Rb(H2SeO3)(HSeO3) (P2_12_12_1, no. 19) by revTPSS -> calculated band-gap energy 4.3 eV; vs expt.: optical gap 4.84 eV (single crystal, 293 K, optical absorption edge)
C11b Hf2Cu by PBE0 -> unit-cell parameter a 3.175 Å, c-axis lattice parameter 11.317 Å; vs expt.: a = 3.164, c = 11.153 Å (C11b)
ytterbium(II) chloride (YbCl2) (Pbca, no. 61) by vdW-DF-cx -> average volume per atom 24 A^3/atom; vs expt.: volume 25.61 Å³/atom (diffraction)
europium(II) tungstate (EuWO4) (I4_1/a, no. 88) by PBEsol+U (remark: on the crystal relaxed again in that) -> electronic dielectric constant 3.91; vs expt.: electronic permittivity 3.24 (scheelite type)
ytterbium (Yb) (Fm-3m, no. 225) by rev-vdW-DF2 -> v_L 2.03 km/s, transverse speed of sound 1.14 km/s, characteristic Debye temperature Θ 104 K; vs expt.: Yb (fcc, Fm-3m): longitudinal speed of sound 1.82 km/s; Yb (α, P63/mmc): Debye temperature 118 K (from elastic constants, value at 0 K)
HgCdSBr (Cmmm, no. 65) by rVV10 -> formation energy from the elements -0.3 eV/atom
chalcopyrite copper gallium sulfide (I-42d, no. 122) by HSE06+D3 -> G_iso 37.9 GPa, Young's modulus of a randomly oriented polycrystal 99.6 GPa, polycrystalline Poisson's ratio ν 0.315, single-crystal elastic constant C11 119 GPa, single-crystal elastic constant C12 72.8 GPa, single-crystal elastic constant C13 75.1 GPa
tetragonal diiron boride by AM05 -> Fe spin magnetic moment m_s 1.60 μ_B; vs expt.: ordered moment 1.9 μB (tetragonal CuAl2-type, for Fe)
1T-vanadium(II) chloride, at the r2SCAN+U+rVV10 geometry by RPA (remark: from bcc V and Cl₂ molecules) -> formation energy from the elements -1.5 eV/atom; vs expt.: formation enthalpy -110 kcal/mol (CdI2 type, 298 K)
ThOS (P4/nmm) by r2SCAN -> calculated minimum direct band gap 1.54 eV; vs expt.: band gap 2.22 eV (single crystal, single-crystal optical absorption)
zircon-type LuPO4 (I41/amd) by revPBE -> calculated minimum direct band gap 5.77 eV; vs expt.: band gap 8.27 eV (approximate value)
palladium silicide (Pd2Si) (P-62m, no. 189) by SCAN -> formation energy from the elements -0.8 eV/atom; vs expt.: formation enthalpy -240.2 kJ/mol
diaspore (AlO(OH)) (Pnma) by r2SCAN+rVV10 -> G_iso 124 GPa, Young's modulus of a randomly oriented polycrystal 296 GPa, polycrystalline Poisson's ratio ν 0.192, single-crystal elastic constant C11 355 GPa, single-crystal elastic constant C12 95.9 GPa, single-crystal elastic constant C13 76.9 GPa; vs expt.: shear modulus 117.2 GPa (by Brillouin spectroscopy, on a single crystal)
USi3 (Pm-3m) by HSE06 -> average volume per atom 16 A^3/atom; vs expt.: volume 16.44 Å³/atom (diffraction)
GdPd3 (Pm-3m, no. 221) by r2SCAN -> formation energy from the elements -0.9 eV/atom; vs expt.: formation enthalpy -319 kJ/mol, or -0.826 eV/atom (powder, direct synthesis calorimetry)
vacancy-ordered double perovskite cesium tin(IV) iodide by RPBE -> highest phonon frequency as q → 0 including the nonanalytic term 156 1/cm
PrRu4P12 (Im-3) by HSE06 -> bulk modulus 186 GPa; vs expt.: bulk modulus 207 GPa (give or take 12, at room temperature, by x-ray diffraction under pressure, on a powder)
WOCl4 (I4) by PBEsol, harmonic, on the crystal relaxed again in that (remark: relaxed again to a volume 9% larger than its ground state's; without LO-TO splitting) -> highest Γ-point phonon frequency 780 1/cm
B2 RuGa (Pm-3m, no. 221) by vdW-DF3-opt2 -> unit-cell parameter a 3.011 Å; vs expt.: a = 3.01 Å (diffraction)
cubic spinel cadmium chromite, geometry: r2SCAN+U by r2SCAN+U with independent particles and HSE06's gap, where absorption reaches 1 per μm (remark: by direct transitions alone, 0.31 eV above the indirect gap) -> calculated optical gap 4.12 eV
calcite-type cadmium carbonate by LDA -> bulk modulus 118 GPa; vs expt.: bulk modulus 97 GPa (calcite structure, powder, 300 K, high-pressure energy-dispersive XRD)
lithium fluoride (LiF) by r2SCAN+D3 (remark: of the electrons alone, at long wavelengths) -> n 1.41, Δn 0.000; vs expt.: refractive index 1.3915 (cubic, at 589 nm, 298 K)
V2CAs (P6_3/mmc, no. 194) by HSE06+D3 -> average volume per atom 11 A^3/atom
chromium(III) fluoride (CrF3) (R-3c, no. 167) by B3LYP -> formation energy from the elements -3.2 eV/atom; vs expt.: formation enthalpy -277 kcal/mol (298 K)
sulvanite copper niobium selenide, based on the r2SCAN crystal structure by HISS -> calculated minimum direct band gap 3.01 eV; vs expt.: smallest direct gap 2.45 eV (powder, optical absorption)
orthorhombic silver sulfate by PBEsol -> average volume per atom 14 A^3/atom; vs expt.: volume 13.40 Å³/atom (diffraction)
niobium pentabromide (NbBr5) (P-1, no. 2), r2SCAN+rVV10 optimized structure by CAM-B3LYP -> calculated band-gap energy 5.1 eV; vs expt.: NbBr5 (phase not stated): band gap 2.0 eV
full-Heusler Pd2HfIn by HSE06+D3 -> formation energy from the elements -0.9 eV/atom
cubic SrTiO3 (Pm-3m) by HSEsol (remark: the highest polar mode's) -> TO phonon frequency at Γ 554 1/cm
gadolinium nitride (GdN) (Fm-3m, no. 225) by r2SCAN+D3 -> Gd spin magnetic moment m_s 6.92 μ_B; vs expt.: GdN (Fm-3m): ordered moment 7 μB (film, 79.4 nm, for Gd, SQUID saturation magnetisation)
RbSc(SeO3)2 (P63mc) by vdW-DF-cx -> unit-cell parameter a 5.646 Å, c-axis lattice parameter 11.886 Å; vs expt.: a = 5.593, c = 12.233 Å (298 K, diffraction)
chalcopyrite zinc tin phosphide by BEEF-vdW -> formation energy from the elements -0.2 eV/atom; vs expt.: formation enthalpy -0.224 eV/atom